Simulation summary

crystal; space group; system; theory; remark; computed smallest direct gap [eV]; experimental value
wurtzite GaP; P63mc; +2% biaxial strain in the (10-10) plane, other dimensions held; HSE06@PBE; -; 2.059; GaP (wurtzite, P63mc): band gap = 2.13 eV (nanostructure, 4 K)
Ca2AuN; Fm-3m, No. 225; at 2.5 GPa; HSE06@PBE; -; 1.167; -
Sb2S3 (antimony sulfide); -; two-dimensional crystal, +0.8% biaxial strain in its plane; HSE06@PBE; -; 2.131; -
orthorhombic ruthenium ditelluride; -; +3.6% uniaxial strain along [100]; GGA-PBE; doubtful: the gap is so narrow that the bands may be crossed or inverted; 0.878; -
rock-salt CdS; Fm-3m; -; HSE06@PBE; -; 2.883; CdS (hexagonal, P63mc): band gap = 2.42 eV
Ge2BiGaS5; P3m1; -; HSE06@PBE; -; 0.955; -
MgSiO3 (magnesium metasilicate); R3c, No. 161; +1.5% uniaxial strain along [0001]; r²SCAN; -; 5.561; unstrained MgSiO3 (enstatite, Pbca): band gap = 8.8 eV (300 K, normal-incidence specular reflectance)
GeSc2Se2Te2; Imm2, No. 44; -1.2% uniaxial strain along [001]; r²SCAN; -; 0.678; -
cubic perovskite BTO; -; at 2 GPa; GW (G0W0 from PBE); -; 3.112; BaTiO3 (Pm-3m) at ambient pressure: band gap = 3.41 eV (thermal gap from high-temperature equilibrium conductivity (above 600 C), conductivity minimum vs PO2)
MgGeO2; P4/nmm, No. 129; -; LDA; -; 2.187; -
Cu2GaAlO4; P-3m1, No. 164; -1% uniaxial strain along [11-20]; GGA-PBEsol; -; 2.122; -
PbSnO2; Pma2; +2% biaxial strain in the (001) plane; PBE0@PBE; doubtful: the k-points may have missed a band edge, or a crossing of bands; 3.482; -
B2Al3P2As3; Imm2, No. 44; -; HSE06; -; 1.117; -
Ba2SrTi3O9; Pm, No. 6; -; AM05; -; 2.781; -
rock-salt PbSe; Fm-3m; -; GW (G0W0 from LDA); -; 0.294; smallest direct gap = 0.29 eV (rocksalt, 300 K)
4H-silicon carbide; -; at 6 GPa; GGA-PBE; -; 3.353; SiC (3C, F-43m) at ambient pressure: smallest direct gap = 6.0 eV (298 K)
Ti2Pt2SiGe; P-4m2, No. 115; -3.6% uniaxial strain along [100], other dimensions held; GW (G0W0 from PBEsol); -; 1.125; -
KYPdO3; Imm2, No. 44; -; HSE06; -; 2.669; -
brookite (titanium dioxide); -; -1.6% biaxial strain in the (010) plane; PBE0; -; 4.638; unstrained TiO2 (brookite, Pbca): band gap = 3.2 eV
Ge4SSeTe2; -; sheet, +3% biaxial strain in its plane; HSE06@PBE; -; 1.092; -
BaSrHf2O6; P4/mmm, No. 123; at 3 GPa; HSE06@PBE; -; 5.699; -
SrHfO3; I4/mcm; on the lattice of SrRuO3; WC; -; 4.265; SrHfO3 (Pnma): band gap = 6.1 eV (film, spectroscopic ellipsometry)
wurtzite mercury sulfide; -; on the lattice of CdS; PBE0; -; 1.141; unstrained HgS (P3221): band gap = 2.0 eV
FeTeSe; Pmn21; +1% biaxial strain in the (001) plane; GGA-PBE; -; 0.599; -
GaB3N3P; Pmm2, No. 25; at 8 GPa; GFN1-xTB (tight binding); -; 1.177; -
Ge3Si3N8; Pm; -0.5% uniaxial strain along [001]; PBEsol+D3(BJ); -; 3.207; -
GeSb2S4; R3m, No. 160; -; r²SCAN+rVV10; -; 0.232; -
W3MoSe8; P-6m2; -; LDA+SOC; -; 1.044; -
Mg2TiSiO6; Cm, No. 8; -; GGA-PBE; -; 2.152; -
Bi2ScAlO6; P4/mmm, No. 123; -; HSE06; -; 2.172; -
NiPS3; C2/m; +0.75% biaxial strain in the (001) plane; rVV10; -; 0.860; unstrained NiPS3 (monoclinic, C2/m): band gap = 1.6 eV (approximate)
α-Ga2O3; R-3c; -1.2% uniaxial strain along [11-20]; HSE06@PBE; -; 4.627; unstrained Ga2O3 (α (corundum), R-3c): smallest direct gap = 5.3 eV